We ran DFT (PBEsol) on AgPdGa (P-6m2) (on the lattice of MgPdGa) (remark: without LO-TO splitting) and found that its highest zone-center phonon is 201 cm⁻¹.

When CaZrN2 (R-3m, No. 166) is calculated with DFT (PBEsol) (remark: without LO-TO splitting), the highest zone-center phonon is 603 cm⁻¹.

We ran DFT (r2SCAN) on Ta2HfSi3C6 (P3m1) (remark: without LO-TO splitting) and found that its highest zone-center phonon is 779 cm⁻¹.

When Cd3ZnS3Te (R3m, No. 160) is calculated with vdW-DF (remark: without LO-TO splitting), the highest zone-center phonon is 261 cm⁻¹.

We ran DFT (r2SCAN) on cuprite (Cu2O) (-3% [110] uniaxial strain) (remark: without LO-TO splitting) and found that its highest zone-center phonon is 652 cm⁻¹. When unstrained Cu2O (cuprite, Pn-3m) is measured, the highest zone-centre phonon is 605 cm⁻¹ (single crystal, infrared reflectance with Kramers-Kronig transformation).

We ran hybrid DFT (HSE06) on Hf2Mn (I4/mmm) (on the lattice of Ta2Mn) (remark: without LO-TO splitting) and found that its highest zone-center phonon is 268 cm⁻¹.

When CdHgSTe (Pmm2, No. 25) is calculated with PET-MAD-S 1.6 (machine-learned potential) (remark: without LO-TO splitting), the highest zone-center phonon is 252 cm⁻¹.

We ran DFT (PBEsol) on CsRbH2Te2 (Pm, No. 6) (constrained to the CsRbH2Se2 lattice) (remark: without LO-TO splitting) and found that its highest zone-center phonon is 1982 cm⁻¹.